Relaxed structures from a DFT study of Mg on Ta's site in LiTaO3 (R3c)

They can include metastable forms and reference structures, such as a clean host or a free molecule. Learned potentials proposed many of the starting structures, and made any amorphous part.

A periodic cell (Li16MgO48Ta15, charge -2, atomic moments summing to 0.8 μB), relaxed in r2SCAN with forces of up to 0.33 eV/Å left:
80
Lattice="5.1374 -8.8982 0 -5.1374 -8.8982 0 -5.1374 -2.9661 -9.201" pbc="T T T"
Li -5.135 -11.831 -9.159
Li -7.64 -7.426 -9.179
Li -2.596 -7.449 -9.157
Li -0.006 -11.877 -9.034
Ta -5.143 -14.835 -8.491
Ta -7.759 -10.388 -8.462
Ta -2.536 -10.416 -8.458
Ta -5.101 -5.892 -8.48
O -4.214 -19.417 -7.55
O -1.621 -11.746 -7.562
O -4.449 -4.421 -7.567
O -4.134 -16.139 -7.476
O -6.775 -15.024 -7.486
O -1.619 -15.031 -7.505
O -4.493 -13.302 -7.49
O -6.718 -11.694 -7.481
O -4.227 -10.582 -7.513
O -1.91 -8.864 -7.498
O -7.036 -8.836 -7.524
O -4.116 -7.266 -7.515
Li -2.533 -13.332 -6.892
Li -5.119 -8.89 -6.886
Li -0.005 -8.962 -6.818
Li -2.652 -4.408 -6.8
Mg -0.021 -11.824 -6.303
Ta -2.544 -16.333 -6.206
Ta -5.135 -11.856 -6.192
Ta -2.557 -7.423 -6.183
O -3.538 -17.614 -5.203
O -3.145 -14.752 -5.23
O -6.163 -13.165 -5.203
O -3.5 -12.069 -5.198
O -5.78 -10.329 -5.207
O -3.555 -8.742 -5.203
O -6.038 -7.618 -5.211
O -0.908 -7.59 -5.214
O -3.206 -5.908 -5.201
O -0.966 -13.195 -5.107
O -0.637 -10.305 -5.097
O -3.552 -3.228 -5.093
Li -5.109 -5.924 -4.728
Li -2.534 -10.399 -4.61
Li 2.536 -10.39 -4.549
Li 0.017 -5.942 -4.488
Ta -2.571 -13.352 -3.858
Ta -5.131 -8.899 -3.855
Ta -0.037 -8.937 -3.925
Ta -2.57 -4.457 -3.856
Li 0.022 -11.816 -3.523
O -1.633 -18.005 -2.901
O 0.913 -13.551 -2.892
O -4.241 -13.542 -2.936
O -1.903 -11.799 -2.93
O -4.119 -10.215 -2.902
O 1.033 -10.213 -2.914
O -4.494 -7.369 -2.894
O 0.661 -7.341 -2.945
O -1.564 -5.803 -2.916
O -1.909 -2.931 -2.884
O -1.608 -14.665 -2.836
O -1.635 -9.067 -2.845
Li -2.566 -7.394 -2.212
Li 2.534 -7.423 -2.229
Li 0.004 -2.979 -2.217
Ta -0.01 -14.807 -1.563
Ta -2.525 -10.38 -1.571
Ta 2.542 -10.404 -1.562
Ta 0.01 -5.966 -1.579
O -0.991 -16.161 -0.605
O -3.546 -11.726 -0.644
O -3.212 -8.857 -0.602
O 1.906 -8.845 -0.636
O -1 -7.263 -0.616
O -3.477 -6.121 -0.628
O 1.654 -6.143 -0.62
O -0.628 -4.41 -0.642
O -0.918 -1.69 -0.621
O -0.66 -13.338 -0.528
O 1.612 -11.704 -0.533
O -0.935 -10.552 -0.534

A periodic cell (Li16MgO48Ta15, charge +3), relaxed in HSE06 with forces of up to 0.22 eV/Å left:
80
Lattice="5.1374 -8.8982 0 -5.1374 -8.8982 0 -5.1374 -2.9661 -9.201" pbc="T T T"
Li -2.759 -16.35 -9.137
Li -7.663 -16.285 -9.147
Ta -7.558 -10.302 -8.789
Ta -5.301 -6.268 -8.74
Ta -5.136 -14.85 -8.512
Ta -2.561 -10.397 -8.485
O -1.606 -11.778 -7.683
O -6.768 -15.131 -7.57
O -6.629 -11.79 -7.558
O -4.13 -16.146 -7.529
O -1.63 -15.087 -7.519
O -4.55 -13.299 -7.51
O -4.226 -10.613 -7.525
O -7.173 -8.968 -7.491
O -1.964 -8.868 -7.482
O -4.185 -7.203 -7.51
O -4.042 -19.936 -7.186
Li -2.556 -13.436 -7.178
Li -7.252 -13.558 -6.79
Li -5.176 -8.908 -6.85
Li -0.1 -8.74 -6.669
O -3.4 -3.074 -6.462
Ta -2.612 -16.329 -6.161
Ta -2.583 -7.422 -6.202
Ta -4.988 -11.837 -6.132
Mg -0.65 -11.699 -6.053
O -3.173 -5.741 -5.336
O -3.643 -17.612 -5.209
O -3.236 -14.793 -5.214
O -6.152 -13.103 -5.216
O -3.406 -12.028 -5.174
O -5.755 -10.357 -5.216
O -3.606 -8.673 -5.2
O -6.104 -7.663 -5.218
O -0.989 -7.537 -5.179
O -3.606 -2.924 -5.18
O -0.989 -13.301 -5.114
O -0.861 -10.118 -5.133
Li -5.111 -14.832 -4.76
Li -5.077 -5.939 -4.783
Li -2.519 -19.072 -4.457
Li -2.642 -10.273 -4.432
Ta -2.435 -13.379 -3.955
Ta -0.094 -8.99 -3.888
Ta -5.138 -8.87 -3.888
Ta -2.515 -4.566 -3.817
O -1.961 -2.944 -2.959
O -1.63 -18.058 -2.923
O 0.943 -13.57 -2.941
O -4.26 -13.533 -2.938
O -4.122 -10.179 -2.912
O 0.989 -10.232 -2.912
O -4.508 -7.352 -2.929
O 0.674 -7.377 -2.925
O -1.593 -5.854 -2.899
O -1.625 -14.724 -2.842
O -2.001 -11.86 -2.829
Li -5.144 -11.814 -2.783
O -1.666 -9.095 -2.784
Li -2.615 -7.465 -2.521
Li -0.023 -11.878 -2.299
Li 2.593 -7.537 -2.297
Ta 0.201 -5.969 -1.782
Ta -0.09 -14.829 -1.641
Ta 2.561 -10.414 -1.599
Ta -2.597 -10.409 -1.539
O -0.607 -13.289 -0.654
O 1.967 -8.838 -0.694
O -0.981 -16.128 -0.588
O 1.557 -11.696 -0.604
O -0.959 -10.592 -0.581
O -0.924 -7.329 -0.633
O -3.526 -6.182 -0.595
O 1.654 -6.109 -0.611
O -0.816 -4.61 -0.621
O -0.959 -1.759 -0.562
O -3.639 -11.662 -0.491
O -3.281 -8.888 -0.505
Li 5.004 -8.93 -0.162
Li 0.148 -8.997 -0.13

A periodic cell (Li16MgO48Ta15, charge +3), relaxed in DD-RSH-CAM with forces of up to 0.35 eV/Å left:
80
Lattice="5.1374 -8.8982 0 -5.1374 -8.8982 0 -5.1374 -2.9661 -9.201" pbc="T T T"
Li -7.659 -16.284 -9.152
Li -2.77 -16.347 -9.139
Ta -7.578 -10.303 -8.783
Ta -5.294 -6.264 -8.741
Ta -5.139 -14.843 -8.517
Ta -2.571 -10.386 -8.495
O -1.631 -11.761 -7.687
O -6.757 -15.136 -7.563
O -4.121 -16.118 -7.526
O -1.619 -15.096 -7.52
O -4.565 -13.295 -7.511
O -6.636 -11.784 -7.545
O -4.214 -10.627 -7.518
O -7.199 -8.973 -7.488
O -1.985 -8.864 -7.481
O -4.179 -7.184 -7.508
Li -2.559 -13.436 -7.289
O -4.051 -20.011 -7.164
Li -5.181 -8.918 -6.85
Li -7.227 -13.568 -6.765
Li -0.109 -8.707 -6.662
O -3.42 -3.127 -6.421
Ta -2.608 -16.324 -6.164
Ta -2.588 -7.418 -6.205
Ta -4.973 -11.844 -6.13
Mg -0.673 -11.689 -6.073
O -3.152 -5.743 -5.322
O -3.654 -17.589 -5.211
O -3.212 -14.803 -5.195
O -6.147 -13.097 -5.21
O -3.416 -12.036 -5.153
O -5.724 -10.361 -5.217
O -3.609 -8.649 -5.19
O -6.112 -7.681 -5.222
O -0.995 -7.55 -5.187
O -3.571 -2.928 -5.166
O -0.988 -13.269 -5.088
O -0.849 -10.127 -5.124
Li -5.097 -14.848 -4.781
Li -5.074 -5.91 -4.806
Li -2.518 -19.045 -4.472
Li -2.631 -10.258 -4.426
Ta -2.434 -13.378 -3.949
Ta -0.089 -8.992 -3.892
Ta -5.138 -8.867 -3.891
Ta -2.507 -4.57 -3.806
O -1.623 -18.072 -2.932
O -4.257 -13.554 -2.928
O 0.964 -13.59 -2.93
O -4.118 -10.166 -2.916
O 1 -10.221 -2.918
O -4.525 -7.363 -2.913
O 0.652 -7.388 -2.91
O -1.591 -5.853 -2.891
O -1.958 -2.954 -2.945
O -1.618 -14.708 -2.833
O -2.015 -11.861 -2.816
Li -5.129 -11.82 -2.818
O -1.659 -9.106 -2.788
Li -2.615 -7.478 -2.547
Li -0.022 -11.883 -2.315
Li 2.588 -7.545 -2.313
Ta 0.189 -5.975 -1.781
Ta -0.089 -14.83 -1.638
Ta 2.566 -10.41 -1.607
Ta -2.599 -10.412 -1.544
O 1.979 -8.837 -0.702
O -0.988 -16.112 -0.584
O -0.584 -13.287 -0.65
O 1.552 -11.663 -0.599
O -0.973 -10.598 -0.577
O -0.945 -7.316 -0.613
O -3.535 -6.183 -0.584
O 1.636 -6.122 -0.612
O -0.798 -4.609 -0.612
O -3.65 -11.653 -0.499
O -3.268 -8.888 -0.509
O -0.972 -1.763 -0.549
Li 0.148 -8.994 -0.171
Li 4.998 -8.925 -0.174

A periodic cell (Li16MgO48Ta15, charge +1, net moment 2 μB), relaxed in HSE06 with forces of up to 0.16 eV/Å left:
80
Lattice="5.1374 -8.8982 0 -5.1374 -8.8982 0 -5.1374 -2.9661 -9.201" pbc="T T T"
Li -5.14 -11.9 -9.178
Li -7.678 -7.39 -9.195
Li -2.562 -7.419 -9.16
Ta -5.143 -14.837 -8.487
Ta -2.586 -10.432 -8.474
Ta -5.1 -5.878 -8.473
Ta -7.745 -10.362 -8.439
O -4.456 -4.367 -7.658
O -4.223 -19.302 -7.581
O -1.728 -11.806 -7.61
O -4.091 -16.073 -7.485
O -6.77 -15.083 -7.516
O -1.603 -15.01 -7.517
O -4.567 -13.284 -7.52
O -4.253 -10.599 -7.52
O -1.926 -8.913 -7.487
O -7.036 -8.818 -7.506
O -4.108 -7.234 -7.515
O -6.773 -11.689 -7.435
Li -7.722 -13.408 -7.059
Li -5.081 -17.674 -6.997
Li -2.674 -13.385 -7.021
Li -5.121 -8.897 -6.903
Mg -0.105 -11.683 -6.6
Ta -2.494 -16.306 -6.198
Ta -5.167 -11.846 -6.187
Ta -2.585 -7.463 -6.201
O -3.551 -17.544 -5.195
O -3.009 -14.672 -5.233
O -6.22 -13.134 -5.196
O -3.495 -12.113 -5.215
O -5.771 -10.325 -5.206
O -0.752 -10.294 -5.183
O -3.567 -8.747 -5.208
O -0.906 -7.683 -5.241
O -6.017 -7.619 -5.208
O -3.144 -5.928 -5.179
O -0.098 -13.003 -5.066
O 1.055 -12.376 -5.039
Li -2.634 -10.42 -4.568
Li 0.01 -6 -4.612
Li -2.501 -19.079 -4.449
Li -5.04 -6.058 -4.427
Ta -5.121 -8.91 -3.874
Ta -2.724 -13.333 -3.783
Ta 0.013 -8.81 -3.842
Ta -2.503 -4.587 -3.787
O -1.895 -11.79 -3.003
O 0.993 -10.218 -2.999
O -2.009 -2.918 -3
O -1.641 -18.021 -2.944
O -1.538 -14.574 -2.935
O -4.283 -13.515 -2.881
O -4.101 -10.207 -2.922
O -1.59 -9.062 -2.861
O -4.519 -7.377 -2.904
O 0.673 -7.29 -2.935
O -1.538 -5.857 -2.867
O 1.005 -13.618 -2.815
Li -2.537 -16.305 -2.28
Li 0.014 -11.894 -2.31
Li -2.598 -7.459 -2.2
Li -0.065 -2.928 -2.211
Ta -2.549 -10.379 -1.589
Ta 2.541 -10.383 -1.598
Ta 0.007 -14.842 -1.539
Ta -0.005 -5.966 -1.458
O -3.558 -11.709 -0.659
O 1.883 -8.841 -0.694
O -0.943 -1.738 -0.695
O -1.026 -16.165 -0.633
O -0.629 -13.323 -0.578
O 1.555 -11.68 -0.622
O -0.925 -10.616 -0.62
O -3.162 -8.853 -0.618
O -0.967 -7.278 -0.555
O -3.467 -6.151 -0.628
O 1.663 -6.114 -0.614
O -0.649 -4.41 -0.624
Li -5.13 -8.948 -0.078
